Computed values

At the Hartree-Fock level, Cr substituting for Mg in zinc-blende MgSe (F-43m) (3.7% Cr) shows a total magnetic moment per cell of 4 Bohr magnetons and a maximum spin magnetic moment on a single atom of 3.768 Bohr magnetons.
At the DFT (LDA) level, Zr substituting for Ta in 1T-TaS2 (P-3m1) (11.1% Zr) shows a DOS within ~0.4 eV of EF of 0.451 states/eV per atom.
According to GAM, the (100) surface of ScCo₂BSi (I4mm) (7.2 Å film) has a vacuum work function of 4.08 eV.
At the HISS level, CaYIr₄ intermetallic (F4̄3m) shows a DOS within ~0.4 eV of EF of 0.565 states/eV per atom.
At the DFT (PBEsol) level, titanium phosphide (Ti₄P₅) (I4/m) shows a DOS within ~0.4 eV of EF of 0.449 states/eV per atom.
According to r²SCAN+SOC, Mg₂Cd₄Y₃Ag₃ intermetallic (Imm2) (remark: doubtful: it includes the strain energy of another functional's geometry) has an E_form of -0.27 eV per atom.
According to DFT (PBEsol), LiNbF6 (R-3) has a lattice constant a of 5.508 Å and a lattice constant c of 13.57 Å. As measured, it has a = 5.318, c = 13.586 Å (299 K, synchrotron powder XRD).
At the hybrid DFT (HSE06) level, a (110) film of Co3Pt2Al (about 8 Å thick ({110} on the underlying tetragonal axes), with Mn for the outermost Al) shows a spin polarisation in the vicinity of the Fermi level of -24.83 % and a maximum spin magnetic moment on a single atom of 4.048 Bohr magnetons.
At the SevenNet-l3i5 (machine-learned potential) level, ordered Ba₀.₅Sr₀.₅LaAl₂O₆ (I4/mmm) shows a G_Hill of 73.27 GPa, an E_Hill of 192.4 GPa, a highest Gamma-point phonon wavenumber of the calculated cell of 689.6 cm^-1, a ΔE_mix vs. P4/mmm BaLaAl₂O₆ and P4/mmm SrLaAl₂O₆ of 2.807 meV per atom, a νH of 0.313 and a vL (polycrystal) of 6.819 km/s.
According to hybrid DFT (HSE06), Nb₆WPt intermetallic (I4/mmm) has a calculated band gap Eg of 0.00 eV.
At the DFT (PBEsol) level, Fe₂Co intermetallic (P6̄m2) shows a calculated band gap Eg of 0.00 eV.
According to PET-OMAD-S (machine-learned potential), copper cadmium aluminum sulfide (CuCdAlS₃) (Cm) has a bulk modulus K of 75 GPa.
At the r²SCAN+rVV10 level, the (001) surface of Pd₂Al intermetallic (I4/mmm) (14.8 Å film) shows a surface energy σ of 1.75 J m-2.
According to hybrid DFT (HSE06), the (010) surface of cadmium mercury telluride (Cd₂HgTe₃) (Imm2) (20.7 Å film) has a surface energy σ of 0.23 J m-2.
According to DFT (PBEsol), a Pb dopant on a Si site (Pb_Si) (site 2 of 4) in RuSi₄P₄ (P1) (1 in 16) (remark: doubtful: the cell isn't fully relaxed) has a substitutional energy of 1.86 eV.
At the SOGGA level, the (100) surface of Ti2Pt3Zn (C2/m) (8.2 Å film) (remark: doubtful: it includes the strain energy of another functional's geometry) shows a surface energy σ of 2.22 J m-2.
According to DFT (PBEsol), a Pb dopant on a Ti site (Pb_Ti) in L12 TiPt₃ (Pm3̄m) (1 in 8) (remark: doubtful) has a DOS within ~0.4 eV of EF of 0.636 states/eV per atom.
At the WC level, the (101̄0) surface of YAgSn intermetallic (P6₃mc) (4.0 Å film) shows a vacuum work function of 3.83 eV.
According to hybrid DFT (HSE06), the neutral Co vacancy (V_Co) (site 1 of 4) in TaNb₂MoCo₈ intermetallic (Cm) (36-atom cell) (remark: doubtful: the cells may be in different spin or electronic states, so their differences needn't come from the stated change) has a total magnetic moment per cell of 51.6 Bohr magnetons and a maximum spin magnetic moment on a single atom of 2.195 Bohr magnetons.
At the hybrid DFT (HSE06) level, the (100) surface of CaRh2GeP (I4mm) (10.1 Å film) shows a vacuum work function of 4.00 eV.
According to CHGNet 0.3.0 (machine-learned potential), the (101̄0) surface of silver chromium oxide (Ag₂CrO₂) (P3̄m1) (5.0 Å film) has a surface energy σ of 0.72 J m-2.
At the MACE-MPA-0+D3(BJ) (machine-learned potential) level, a Si dopant on an Al site (Si_Al) in sodium magnesium aluminum sulfide (NaMg₂AlS₄) (I4̄2m) (1 in 8) (remark: doubtful: it relaxed to a cell whose proportions differ from the given one's by over 8%) shows a substitutional energy of 2.06 eV.
According to hybrid DFT (HSE06), the (010) surface of ordered In₀.₅Al₀.₅Se (P1̄) (5.0 Å film) has a calculated direct band gap of 2.160 eV.
According to DFT (r2SCAN), a neutral Mg-on-Sc antisite defect (Mg_Sc) in magnesium yttrium scandium carbide (MgY₂ScC) (P4/mmm) (40-atom cell, from the pure elements) has an E_f of 0.91 eV.